Calculated properties

r2SCAN predicts that TiB12 (Fm-3m) has a calculated band gap of 0.0 eV.
rev-vdW-DF2 gives SrGe2P2 (R-3m) a volume of 22 Å3/atom.
PBEsol gives Fe2TeS6 (P42/mnm) (at 10 GPa) a volume of 16 Å3/atom.
r2SCAN+D3(BJ) gives CI4 (carbon tetraiodide) (I-42m) a calculated band gap of 1.1 eV.
PBEsol gives RhPbRbF6 (F-43m) (at 2 GPa) (remark: doubtful) a hole conductivity effective mass (directional harmonic mean) of 4.901 m_e.
TM gives IAtCl2 (P-1) (at 1 GPa) a calculated Eg (direct) of 0.829 eV.
r2SCAN gives Ta3NbC2 (C2/m) a volume of 14 Å3/atom.
PBEsol predicts that Rh2ZnPtBi8 (I4/mmm) has a B0 of 85 GPa.
PBEsol predicts that Co3Pd5 (P4/mmm) has a lowest optical phonon frequency at Γ (imaginary shown as negative) of 66.91 1/cm.
PBEsol gives Sc2Sr3O6 (I4/mmm) a θD from the mean sound velocity of 458.2 K.
PET-OMat-S (machine-learned potential) gives Nb2MoWPt2Al10 (Fmm2) a volume of 16 Å3/atom.
HSE06 gives CoGe2 (cobalt digermanide) (I4/mmm) a longitudinal wave speed cL in a polycrystal of 4.848 km/s, a transverse acoustic velocity vT in polycrystalline form of 2.271 km/s and a θD from the mean sound velocity of 318.2 K.
PET-OMAD-S (machine-learned potential) predicts that enargite-type copper selenophosphate has a volume of 20 Å3/atom. Measurements on it find a volume of 20.45 Å³/atom (diffraction).
r2SCAN gives Cd3Mg2Se3Te2 (R3m) (-1.5% biaxial strain in the (10-10) plane) an electron effective mass m* of 0.13 m_e.
AM05 gives V2NbSb (Ama2) a calculated band gap of 0.0 eV.
HSE06+D3(BJ) predicts that Cu4Sb4Se3STe4 (Pm) (-3% biaxial strain in the (001) plane) has a calculated band gap of 0.9 eV.